Measurements on Cd2SrGe2 (I4/mmm) find a density of 6.28 g/cm³ (ThCr2Si2 type, X-ray density, X-ray diffraction) and a = 4.56, c = 11.63 Å (diffraction). When Cd$_{2}$SrGe$_{2}$ (I4/mmm) is calculated with r2SCAN, the volumetric mass density is 6.342 g cm⁻³, the mean distance to the closest neighbouring atom is 2.822 Å, the length of lattice vector a is 4.545 Å, the c-axis length is 11.60 Å and the average of the 4 shortest interatomic distances from the Cd site is 2.800 Å.

We ran PBE on Zn7SeTe6 (R-3m) and found that its volumetric mass density is 6.622 g cm⁻³, its mean distance to the closest neighbouring atom is 2.835 Å, its length of lattice vector a is 4.017 Å, its c-axis length is 70.09 Å and its average of the 6 shortest interatomic distances from the Zn site is 2.858 Å.

We ran PBE on Fe$_{4}$RbBaAs$_{4}$ (Cmmm) and found that its volumetric mass density is 6.156 g cm⁻³, its mean distance to the closest neighbouring atom is 2.547 Å, its length of lattice vector a is 5.452 Å, its b-axis length is 13.53 Å, its c-axis length is 5.454 Å and its average of the 12 shortest interatomic distances from the Ba site is 3.571 Å.

We ran PBE on NbTaK$_{2}$S$_{6}$ (Pmm2) and found that its volumetric mass density is 3.539 g cm⁻³, its mean distance to the closest neighbouring atom is 2.525 Å, its length of lattice vector a is 4.715 Å, its b-axis length is 9.444 Å, its c-axis length is 5.737 Å and its mean distance between the S site and its first-shell neighbors is 2.384 Å.

We ran PBE on Nb$_{2}$HfN$_{3}$ (I4/mmm) and found that its volumetric mass density is 10.06 g cm⁻³, its mean distance to the closest neighbouring atom is 2.188 Å, its length of lattice vector a is 3.149 Å, its c-axis length is 13.53 Å and its average of the 6 shortest interatomic distances from the Hf site is 2.210 Å.

When TiSn$_{2}$S$_{6}$ (C2/m) is calculated with rev-vdW-DF2, the volumetric mass density is 4.028 g cm⁻³, the mean distance to the closest neighbouring atom is 2.511 Å, the length of lattice vector a is 13.11 Å, the b-axis length is 3.591 Å, the c-axis length is 8.638 Å and the conventional unit cell angle β is 104.5 °.

We ran PBEsol on ZnCdSi$_{2}$O$_{6}$ (R3) and found that its volumetric mass density is 5.585 g cm⁻³, its mean distance to the closest neighbouring atom is 1.842 Å, its length of lattice vector a is 4.841 Å, its c-axis length is 14.50 Å and its average of the 6 shortest interatomic distances from the Si site is 1.806 Å.

We ran rVV10 on Hf3Se4Te2 (P3m1) and found that its volumetric mass density is 7.396 g cm⁻³, its mean distance to the closest neighbouring atom is 2.752 Å, its length of lattice vector a is 3.859 Å, its c-axis length is 19.26 Å and its average of the 6 shortest interatomic distances from the Hf site is 2.777 Å.

We ran LDA on Ga$_{4}$Ge (R$\bar{3}$m) and found that its volumetric mass density is 5.250 g cm⁻³, its mean distance to the closest neighbouring atom is 2.395 Å, its length of lattice vector a is 8.230 Å, its c-axis length is 17.06 Å and its average of the 6 shortest interatomic distances from the Ga site is 2.552 Å.

We ran r2SCAN on Sn5C4Ge (Imm2) and found that its volumetric mass density is 6.534 g cm⁻³, its mean distance to the closest neighbouring atom is 2.238 Å, its length of lattice vector a is 3.694 Å, its b-axis length is 18.72 Å, its c-axis length is 5.250 Å and its mean distance between the Sn site and its first-shell neighbors is 2.222 Å.

We ran PBE on Sc2CoNbO6 (C2/m) and found that its volumetric mass density is 4.590 g cm⁻³, its mean distance to the closest neighbouring atom is 2.002 Å, its length of lattice vector a is 9.687 Å, its b-axis length is 5.590 Å, its c-axis length is 5.129 Å and its conventional unit cell angle β is 118.4 °.

We ran PBE+D3(BJ) on GaInTe$_{2}$ (P$\bar{3}$m1) and found that its volumetric mass density is 5.602 g cm⁻³, its mean distance to the closest neighbouring atom is 2.696 Å, its length of lattice vector a is 4.188 Å, its c-axis length is 34.32 Å and its average of the 3 shortest interatomic distances from the Te site is 2.774 Å.

Experiment gives Sb2O3 (Pccn) a density of 5.67 g/cm³ (valentinite) and a = 4.9, b = 12.449, c = 5.41 Å (diffraction, on the paper's own axes). We ran PBEsol on Sb2O3 (Pccn) and found that its volumetric mass density is 5.947 g cm⁻³, its mean distance to the closest neighbouring atom is 2.009 Å, its c-axis length is 5.384 Å and its average of the 5 shortest interatomic distances from the Sb site is 2.218 Å.

When CdCuGe2O4 (P4mm) is calculated with rev-vdW-DF2, the volumetric mass density is 6.172 g cm⁻³, the mean distance to the closest neighbouring atom is 2.072 Å, the length of lattice vector a is 3.174 Å, the c-axis length is 10.29 Å and the average of the 6 shortest interatomic distances from the Cu site is 2.157 Å.

When Pt$_{3}$Mo$_{2}$ (P$\bar{3}$m1) is calculated with r2SCAN, the volumetric mass density is 16.55 g cm⁻³, the mean distance to the closest neighbouring atom is 2.737 Å, the length of lattice vector a is 2.757 Å, the c-axis length is 23.68 Å and the average of the 12 shortest interatomic distances from the Pt site is 2.799 Å.

We ran PBEsol on Rh$_{3}$CaSrO$_{8}$ (R3m) and found that its volumetric mass density is 5.535 g cm⁻³, its mean distance to the closest neighbouring atom is 2.041 Å, its length of lattice vector a is 6.180 Å, its c-axis length is 15.36 Å and its average of the 6 shortest interatomic distances from the Rh site is 1.992 Å.

When AgTa (Cmmm) is calculated with r2SCAN, the volumetric mass density is 13.69 g cm⁻³, the mean distance to the closest neighbouring atom is 2.740 Å, the length of lattice vector a is 3.184 Å, the b-axis length is 4.460 Å, the c-axis length is 4.934 Å and the average of the 14 shortest interatomic distances from the Ta site is 3.027 Å.

When Ni$_{6}$PtMn (Pmm2) is calculated with PBEsol, the volumetric mass density is 11.06 g cm⁻³, the mean distance to the closest neighbouring atom is 2.485 Å, the length of lattice vector a is 4.094 Å, the b-axis length is 5.041 Å, the c-axis length is 4.379 Å and the average of the 12 shortest interatomic distances from the Pt site is 2.530 Å.

We ran rVV10 on W$_{2}$Se$_{3}$Te (C2/m) and found that its volumetric mass density is 8.888 g cm⁻³, its mean distance to the closest neighbouring atom is 2.605 Å, its length of lattice vector a is 27.72 Å, its b-axis length is 3.412 Å, its c-axis length is 5.899 Å and its conventional unit cell angle β is 101.3 °.

We ran r2SCAN on Sr$_{4}$Cs (R$\bar{3}$m) and found that its volumetric mass density is 2.545 g cm⁻³, its mean distance to the closest neighbouring atom is 4.332 Å, its length of lattice vector a is 4.410 Å, its c-axis length is 56.18 Å and its average of the 12 shortest interatomic distances from the Cs site is 4.635 Å.

When GaBAsSb (Pmm2) is calculated with PBEsol, the volumetric mass density is 5.671 g cm⁻³, the mean distance to the closest neighbouring atom is 2.279 Å, the length of lattice vector a is 3.779 Å, the b-axis length is 3.841 Å, the c-axis length is 5.592 Å and the average of the 4 shortest interatomic distances from the B site is 2.251 Å.

We ran LDA on AlHf$_{4}$GeC$_{2}$ (P$\bar{6}$m2) and found that its volumetric mass density is 11.17 g cm⁻³, its mean distance to the closest neighbouring atom is 2.400 Å, its length of lattice vector a is 3.231 Å, its c-axis length is 13.77 Å and its average of the 3 shortest interatomic distances from the Hf site is 2.237 Å.

Experiment gives GeF2 (P212121) a density of 3.64 g/cm³ (orthorhombic, 298 K). We ran PBEsol on GeF$_{2}$ (P2$_{1}$2$_{1}$2$_{1}$) and found that its volumetric mass density is 3.777 g cm⁻³, its mean distance to the closest neighbouring atom is 1.887 Å and its average of the 4 shortest interatomic distances from the Ge site is 2.059 Å.

In the lab, MoO2 (rutile-type) at ambient pressure shows a density of 6.47 g/cm³. When tetragonal MoO$_{2}$ (at 5 GPa, starting from the P$\bar{4}$21m structure) is calculated with PBE, the volumetric mass density is 6.228 g cm⁻³, the mean distance to the closest neighbouring atom is 1.996 Å and the minimum pair distance r$_{min}$ around Mo sites is 1.996 Å.